First-principles data

compound	space group	case	theory	remark	average volume per atom [Å³ per atom]	experimental value
PbVO3Cl	Pnma	-	B3LYP	-	19.1	-
La2Ti2O7	P21	-	revPBE	-	13.4	volume 12.65 Å³/atom (diffraction)
Rh2VSn	I4/mmm, no. 139	-	r2SCAN0	-	15.1	volume 15.04 Å³/atom (diffraction)
rutile GeO2	P42/mnm, no. 136	using the r²SCAN-relaxed structure	AFQMC	in a supercell of 12 atoms, carried to the infinite crystal by the RPA	9.3	volume 9.23 Å³/atom (diffraction)
2H-SnS2	P-3m1	-	r2SCANh	-	24.4	-
hexagonal perovskite Ba5Nb4O15	-	-	vdW-DF2	-	15.4	volume 14.28 Å³/atom (298 K, diffraction)
rhodochrosite (MnCO3)	R-3c	-	r2SCAN0	-	10.2	volume 10.32 Å³/atom (diffraction)
magnesite (MgCO3)	-	-	PBE0	-	9.3	volume 9.31 Å³/atom (diffraction)
Cs2CdGe3Se8	P212121, no. 19	-	r²SCAN	-	33.0	volume 31.10 Å³/atom (293 K, diffraction)
zircon-type YPO4	-	-	GGA-PBE	-	12.3	volume 11.87 Å³/atom (diffraction)
Na2Ti2As2O	I4/mmm, no. 139	-	PBE0	-	17.9	-
NaYTe4O10	P42/nbc, no. 133	-	revTPSS	-	17.1	volume 16.82 Å³/atom (298 K, diffraction)